Simulation summary

When UAgSi (P6₃/mmc) is calculated with SCAN+rVV10, the average volume per atom is 18.2 Å³ per atom.
We ran HISS on YCoGa₅ (P4/mmm) and found that its average volume per atom is 16.7 Å³ per atom.
We ran rev-vdW-DF2 on TaMo (Fd-3m) and found that its average volume per atom is 16.7 Å³ per atom.
When Co3Ir2Si5 (P4/mmm) is calculated with PBEsol, the average volume per atom is 11.5 Å³ per atom.
When ScNi₂Pt₂Au (Imm2) (+0.8% (001) biaxial strain) is calculated with PBEsol, the average volume per atom is 14.8 Å³ per atom.
We ran r2SCAN on InGaAl5As7 (R3m) and found that its average volume per atom is 23.6 Å³ per atom.
We ran r2SCAN on LiLa₂TaO₆ (P2₁/c) (under 6 GPa) and found that its average volume per atom is 12.3 Å³ per atom.
When BaCuO₂ (Cmmm) is calculated with BEEF-vdW, the average volume per atom is 16.0 Å³ per atom.
When Ti₂Cu₃ (P4/nmm) (+2.4% (001) biaxial strain) is calculated with r2SCAN, the average volume per atom is 13.9 Å³ per atom. Experimentally, unstrained Ti2Cu3 (P4/nmm) has a volume of 13.67 Å³/atom (diffraction).
We ran PBEsol on CsCu₂P (I4₁/amd) and found that its average volume per atom is 29.4 Å³ per atom.
When TiW₅Ge₂ (P4̄m2) (under 12 GPa) is calculated with PET-OMat-S (machine-learned potential), the average volume per atom is 14.9 Å³ per atom.
We ran PET-OMat-S (machine-learned potential) on CsHTe (P2₁/m) and found that its average volume per atom is 42.0 Å³ per atom.
We ran TM on In5BP6 (C2/m) and found that its average volume per atom is 19.1 Å³ per atom.
We ran WC on CuCoAl2 (P4/mmm) and found that its average volume per atom is 12.1 Å³ per atom.
We ran SevenNet-0+D3(BJ) (machine-learned potential) on Cd₂BiPS₆ (Cmc2₁) and found that its average volume per atom is 22.4 Å³ per atom.
When Co₄Pt₃ (I4/mmm) is calculated with EAM (force field), the average volume per atom is 12.6 Å³ per atom.
We ran rigid-ion Morse (force field) on Mg2GeO4 (Fd-3m) (at 5 GPa) and found that its average volume per atom is 10.1 Å³ per atom. In the lab, Mg2GeO4 (Fd-3m) at ambient pressure shows a volume of 10.01 Å³/atom (diffraction).
We ran r2SCAN on Ti₄W₅ (I4/mmm) and found that its average volume per atom is 16.1 Å³ per atom.
We ran HSEsol on MoPt₃ (R3̄m) and found that its average volume per atom is 14.8 Å³ per atom.
When Cu₅AgP (P4/mmm) is calculated with SOGGA, the average volume per atom is 12.8 Å³ per atom.
When MnP-type PdSi (Pnma) (at 1.5 GPa) is calculated with PBEsol, the average volume per atom is 14.4 Å³ per atom. In the lab, PdSi (Pnma) at ambient pressure shows a volume of 14.51 Å³/atom (diffraction).
When RbKZnS (F4̄3m) is calculated with MS-B86bl, the average volume per atom is 33.1 Å³ per atom.
When MgHgZn₃Se₅ (Imm2) is calculated with PET-MAD-S 1.6 (machine-learned potential), the average volume per atom is 24.7 Å³ per atom.
When Cd₂Mn₂SSe₃ (P1) (uniaxial strain ε = -1.2% along [001]) is calculated with PET-OMat-S+D3(BJ) (machine-learned potential), the average volume per atom is 25.6 Å³ per atom.